Computed values

We ran DFT (PBEsol) on indium substituting for carbon in Ge₅C (space group No. 119) (1 out of 5) and found that its near-Fermi-level density of states (DOS, window half-width ≈ 0.4 eV) is 0.142 states/eV per atom.
We ran DFT (r2SCAN) on antimony substituting for silicon (site 1 of 4) in TiPt₂PdSi₄ (space group No. 6) (dopant: Sb, 6.25%) and found that its lattice parameter a is 5.593 Å, its cell parameter along the b axis is 3.560 Å, its lattice constant c is 6.250 Å, its ⟨dNN⟩ (dopant site, 8-fold coordination) is 2.734 Å and its atomic volume change ΔΩ/Ω0 is 2.220 %.
When europium substituting for lanthanum in La₂O₂Se (space group No. 164) (1 out of 12) is calculated with DFT (r2SCAN) (remark: doubtful: it includes the strain energy of another functional's geometry), the substitutional energy is 1.62 eV.
When the (112̄0) face of HfNbW₂C₃ (space group No. 160) (slab thickness = 7.9 Å) is calculated with DFT (PBE), the specific surface energy is 2.88 J/m^2.
When carbon substituting for nitrogen (site 1 of 3) in YSc₄N₅ (space group No. 166) (1 out of 15) is calculated with DFT (PBEsol), the substitutional energy is 4.29 eV.
When a neutral oxygen vacancy (4-fold site) in ordered Hf₀.₇₅Zr₀.₂₅O₂ (space group No. 121) (24 atoms/cell) is calculated with DFT (PBEsol), the theoretical largest gap near EF is 2.575 eV and the theoretical HOMO-LUMO gap is 1.084 eV.
We ran DFT (LDA) on the (001) face of MgPb (space group No. 51) (slab thickness = 5.3 Å) and found that its near-Fermi-level density of states (DOS, window half-width ≈ 0.2 eV) is 0.513 states/eV per atom.
We ran DFT (PBE) on the (010) face of PtSi₂C₂Sn (space group No. 44) (slab thickness = 4.8 Å) and found that its average nearest-neighbor distance is 1.977 Å, its film thickness (nucleus to nucleus) is 3.675 Å and its minimum interatomic distance is 1.779 Å.
When GeO₂ (space group No. 181) is calculated with PBE+D3(BJ), the volume is 16.6 A^3/atom. Measurements on GeO2 (P42/mnm) find a volume of 9.21 Å³/atom (diffraction).
When As substituting for Ge in B20 RuGe (space group P213) (1 in 16) is calculated with LAK, the theoretical largest gap near EF is 0.308 eV and the theoretical HOMO-LUMO gap is 0.000 eV. As measured, undoped RuGe (B20 cubic, P213) has a band gap of 0.15 eV (ceramic, electrical resistivity).
We ran DFT (PBEsol) on diopside (CaMgSi₂O₆) (space group No. 15) and found that its lattice parameter a is 9.776 Å, its cell parameter along the b axis is 8.898 Å and its lattice constant c is 5.266 Å. Measurements on it find a = 9.743, b = 8.923, c = 5.251 Å (on the paper's own axes).
When the (110) face of CdTe (slab thickness = 9.4 Å) is calculated with PBE+D3(BJ), the IP is 5.31 eV. Experimentally, it has an ionisation energy of 5.78 eV ((110) face, photothreshold).
When a neutral Nb vacancy in Nb2CAl MAX phase (space group P63/mmc) (32-atom cell, from the pure elements) is calculated with r²SCAN+SOC (remark: doubtful: it includes the strain energy of another functional's geometry), the formation energy E_f is 4.09 eV.
We ran PBE+D3(BJ) on Ti₃SnSe₈ (space group No. 164) and found that its volume is 22.1 A^3/atom.
When a free-standing 2D crystal of ordered W₀.₅Mo₀.₅Se₂ (space group No. 51) (2-layer stack) is calculated with optB88-vdW, the theoretical Eg^dir is 1.324 eV. In experiments on bulk W0.5Mo0.5Se2 (alloy, P63/mmc), the smallest direct gap is 1.6 eV (80 K, reflectance).
When RuNiGeSi (space group P21/m) is calculated with SevenNet-0 (machine-learned potential), the G_VRH is 46.08 GPa and the Young's modulus (Voigt–Reuss–Hill average) is 126.6 GPa.